C3H6N10O2 (Pc): theory against experiment

Volume. Calculations give 9.85 Å³/atom with r²SCAN+rVV10. Measurements give 10.40 Å³/atom (153 K, diffraction).